Simulation summary

With PBE+rVV10L, we obtain for AlBNAs (R3m) (-1% uniaxial strain along [0001]) a volume of 12.5 Å³ per atom.
Calculations on NbIr (Pmma) (on the lattice of WIr) with PW91 (remark: doubtful) yield a mean Fermi velocity of 4.500 10⁵ m/s.
In the lab, unstrained BaF2 (fluorite, Fm-3m) shows a band gap of 10.59 eV (low temperature). Calculations on cubic barium difluoride (Fm-3m) (-1% biaxial strain in the (111) plane) with B3LYP yield a calculated band gap of 9.13 eV.
With MACE-MPA-0 (machine-learned potential), we obtain for ordered Sc0.25Ga0.25Al0.5N (P-42m) (+3.6% biaxial strain in the (001) plane) a volume of 12.2 Å³ per atom.
Calculations on TiMoN2 (Imm2) (-1.6% biaxial strain in the (001) plane) with DFT-PBE (remark: doubtful: the gap is so narrow that the bands may be crossed or inverted) yield a calculated smallest direct gap of 0.056 eV.
Calculations on ordered AlAs0.5Sb0.5 (P-4m2) with RPBE yield a hole mass (harmonic mean over directions) of 0.202 m_e.
With DFT-PBEsol, we obtain for AlAg (R-3m) a density of states within about 0.2 eV of the Fermi level of 0.333 states/eV per atom and a mean Fermi velocity of 9.796 10⁵ m/s.
Calculations on zinc-blende BeSe (F-43m) (at 3 GPa) with PET-OMat-S (machine-learned potential) yield a mean lattice thermal conductivity at 300 K of 122.2 W/(m K) and a mean lattice thermal conductivity at 300 K with a single isotope of each element of 310.6 W/(m K).
Calculations on GaBPSb (P3m1) (at 6 GPa) with PET-OMAD-S (machine-learned potential) yield a volume of 17.8 Å³ per atom.
In experiments on unstrained NiSi2 (Fm-3m), the plasma energy is 4.6 eV (Drude fit to optical constants). In experiments on unstrained NiSi2 (Fm-3m), the plasma energy is 4.6 eV. Calculations on CaF2-type nickel disilicide (-2.25% uniaxial strain along [001]) with DFT (r2SCAN) yield a density of states within about 0.2 eV of the Fermi level of 0.270 states/eV per atom, a mean Fermi velocity of 6.570 10⁵ m/s, a Drude plasma energy (mean over directions) of 5.361 eV, a Drude plasma energy (in the basal plane) of 5.483 eV, a Drude plasma energy (along c) of 5.107 eV and a resistivity times mean free path, ρλ (mean over directions) of 13.84 10⁻¹⁶ Ω m².
With DFT-PBEsol, we obtain for L12 scandium trialuminide (Pm-3m) (remark: doubtful) a mean Fermi velocity of 7.205 10⁵ m/s.
With DFT-PBE, we obtain for Ta2RuAl5 (P4/mmm) (remark: doubtful: it includes the strain energy of another functional's geometry) a formation energy of -0.21 eV per atom.